DFT results

[DFT-PBEsol] KLaS2 [R-3m]: m_e* = 0.67 m0
[DFT (LDA)] Bi2OS2 [#129], P = 2 GPa: calculated VBM–CBM gap = 0.77 eV; vs measured: Bi2OS2 (P4/nmm): optical gap = 0.99 eV (from a Tauc plot that assumes a direct transition, at an unstated temperature, by diffuse reflectance, on a powder)
[DFT (LDA)] TiS2 [Pa-3]: E_form = -1.19 eV per atom; vs measured: TiS2 (P-3m1): formation enthalpy = -407 kJ/mol (powder, thermochemical tables of Kubaschewski et al.)
[mBEEF] MoCo3Si5 [#156], at the lattice parameters of MoPt3Si5 (remark: doubtful: a control may not isolate what it is meant to, or may not be quite as described): DOS near E_F (about ±0.2 eV) = 0.388 states/eV per atom
[hybrid DFT (HSE06)] HfZrTiSiS8 [#82]: calculated smallest direct gap = 1.292 eV
[hybrid DFT (HSE06)] In3AlP2As2 [#8]: calculated smallest direct gap = 1.403 eV
[r²SCAN+D3(BJ)] C16H11ClO [#1], +1.5% uniaxial strain parallel to [010]: unit-cell edge length a = 3.815 Å, unit-cell parameter b = 6.527 Å, unit cell dimension c = 12.02 Å, ρ_calc = 1.468 g cm⁻³, ⟨d_NN⟩ = 1.168 Å, shortest O–neighbor distance in the first coordination shell = 1.226 Å; vs measured: C16H11ClO (P1): a = 3.865, b = 6.523, c = 12.17 Å (single crystal, 100 K, single-crystal X-ray diffraction, on the paper's own axes)
[rev-vdW-DF2] Mg2ZnO3 [#11] (remark: doubtful: it relaxed to a cell whose proportions differ from the given one's by over 8%): hole conductivity effective mass (directional harmonic mean) = 1.385 m0